Calculated properties

1. Zr$_{4}$NbAu$_{3}$ (P4/mmm), cadmium-on-gold substitution (8-fold site), 1 in 12: PBEsol D(E) averaged from about 0.4 eV below to about 0.4 eV above E$_{F}$ 1.092 states/eV per atom
2. (11$\bar{2}$0) Co$_{4}$PdNi surface (P$\bar{6}$m2), 5.1 Å film: HSE06 calculated energy band gap 0.00 eV
3. LuAg4 (I4/m), (100) surface, 9.9 Å film: PBEsol E$_{vac}$ − E$_{F}$ 4.19 eV
4. α-MoO3 (Pnma): r²SCAN+rVV10 lattice parameter a 13.77 Å, b lattice parameter 3.677 Å, c lattice constant 3.906 Å; vs measured: a = 13.867, b = 3.695, c = 3.957 Å (orthorhombic alpha-MoO3, powder, the setting, XRD Rietveld refinement, on the paper's own axes)
5. C38-type manganese aluminum germanide: r2SCAN lattice parameter a 3.859 Å, c lattice constant 5.984 Å; vs measured: a = 3.914, c = 5.933 Å (Cu2Sb type)
6. ZrNiAuAl (P-6m2), neutral Au vacancy, 32-atom cell, from the pure elements: r2SCAN formation enthalpy 2.15 eV
7. MgLa$_{2}$IrO$_{6}$, (010) surface slab, about 8 Å thick, with Se for the outermost O: HSE06 E$_{vac}$ − E$_{F}$ 4.88 eV
8. (001) Ti$_{2}$Sn surface (I4/mmm), 13.5 Å film: r²SCAN+SOC E$_{vac}$ − E$_{F}$ 3.58 eV